DFT results

With r2SCAN meta-GGA, we obtain for NdMg6Pt3 (P-6m2) a volume of 20.6 Å³ per atom. With GGA-PBE, we obtain for Al₂MgS₄ (No. 166) a magnetic moment of 0.00 μB per atom. With HSE06 hybrid DFT, we obtain for Li₂SO₄·H₂O (No. 4) a calculated least direct gap of 7.70 eV. Calculations on ScAgSe₂ (No. 166) (treated as non-magnetic) with r²SCAN+rVV10 yield a formation energy of -1.19 eV per atom. With r2SCAN meta-GGA, we obtain for CoGd₂Ge₂ (No. 12) a volume of 20.4 Å³ per atom. With r2SCAN meta-GGA, we obtain for W3O8 (Cmmm) a largest atomic moment of 0.41 μB, a magnetisation of 0.00 T, a size of the spin polarisation at Fermi level of 0.0 % and a lead of parallel spins over the best other order of -1 meV per magnetic atom. With r2SCAN meta-GGA, we obtain for Ca₂Ge (No. 225) a magnetic moment of 0.00 μB per atom. Calculations on FeF₂ (No. 12) with r²SCAN+U+rVV10 yield an energy above competing phases of 47 meV/atom. Calculations on CsMgInBi2 (I-4m2) with r²SCAN+rVV10 yield a formation energy of -0.47 eV per atom. Calculations on Co₃Te₂Se₂ (No. 12) (double counting: fixed, kelvin: 600) with PBEsol+DMFT at 600 K with a fixed double counting, paramagnetic yield a paramagnet's gap by DMFT of 0.0 eV, a mass enhancement by DMFT of 2.2, an electronic heat capacity coefficient γ by DMFT, per formula unit of 32.0 mJ/(mol K²), a paramagnet's largest lasting local moment along one axis by DMFT of 1.0 μB and a largest instantaneous local moment along one axis by DMFT of 1.64 μB. Calculations on IrNiSr₂O₆ (No. 12) with PBE+U yield a magnetic moment of 0.00 μB per atom. With r2SCAN meta-GGA, we obtain for BiCs₂Cl₅ (No. 12) a magnetic moment of 0.00 μB per atom. With r²SCAN+U, we obtain for Fe₄YBaO₈ (No. 1) a magnetic moment of 0.07 μB per atom. Calculations on WUCr₂O₈ (No. 3) with r2SCAN meta-GGA yield a formation energy of -2.64 eV per atom. With r2SCAN meta-GGA, we obtain for VKO₃ (No. 148) a volume of 18.3 Å³ per atom. Experimentally, VKO3 (Pbcm) has a volume of 15.87 Å³/atom (diffraction). Calculations on RhAgF₆ (No. 2) with r2SCAN meta-GGA yield a largest atomic moment of 0.69 μB, a magnetisation of 0.22 T and a lead of parallel spins over the best other order of 9 meV per magnetic atom. With HSE06 hybrid DFT, we obtain for ThAl₂CaO₆ (No. 11) a calculated least direct gap of 6.52 eV, a density of 6.70 g/cm³ and an energy above competing phases of 41 meV/atom. With r²SCAN+rVV10, we obtain for Fe₂Co₂Cs₄O₉ (No. 147) a magnetic moment of 0.00 μB per atom. With r²SCAN+rVV10, we obtain for Na₂(OH)₂·3H₂O (No. 3) a volume of 8.5 Å³ per atom. With DD-r²SCANH, we obtain for LiPO₃ (No. 122) an excess of the least direct gap over the band gap by DD-r2SCANH of 0.09 eV. Calculations on V₂Fe₃CoO₁₀ (No. 5) with r²SCAN+U yield a density of 4.16 g/cm³ and an energy above competing phases of 42 meV/atom. Calculations on SnMg₂S₄ (No. 82) with r2SCAN meta-GGA yield a volume of 24.8 Å³ per atom. Calculations on V₂TiCl₆ (No. 15) with r²SCAN+rVV10 yield a magnetic moment of 0.00 μB per atom. Calculations on Na3ScF6 (P21/c) with r2SCAN meta-GGA yield a volume of 12.9 Å³ per atom. When it is measured, the volume is 13.20 Å³/atom (diffraction). With r2SCAN meta-GGA, we obtain for TaNbC2 (I41/amd) a calculated band gap of 0.00 eV. With GGA-PBE, we obtain for elpasolite CrNaRb₂F₆ a formation energy of -2.83 eV per atom. Calculations on Tb2Ti2O5S2 (I4/mmm) with GGA-PBE yield a volume of 15.1 Å³ per atom. Experiment gives it a volume of 14.89 Å³/atom (diffraction). With GGA-PBE, we obtain for CaCu5-type Co₅La a largest atomic moment of 1.56 μB, a magnetisation of 0.93 T, a size of the spin polarisation at Fermi level of 81 % and a lead of parallel spins over the best other order of 69 meV per magnetic atom. Experimentally, it has an ordered moment of 1.6 μB (for Co, 293 K, time-of-flight neutron powder diffraction) and a saturation magnetisation of 0.909 T (CaCu5 type). Calculations on AlInS₃ (No. 161) with r2SCAN meta-GGA yield a density of 4.05 g/cm³, an energy above competing phases of 70 meV/atom and a cohesive energy of 3.92 eV/atom. With r2SCAN meta-GGA, we obtain for RhNiCa₂O₆ (No. 14) (remark: the magnetic order is undecided) a magnetic moment of 0.10 μB per atom. With r²SCAN+U, we obtain for Fe₄Cu₃GdO₁₂ (No. 204) a volume of 10.1 Å³ per atom. In the lab, it shows a volume of 10.01 Å³/atom (100 K, diffraction). With r2SCAN meta-GGA, we obtain for Pt₂CuNa₆O₆ (No. 71) a formation energy of -1.23 eV per atom.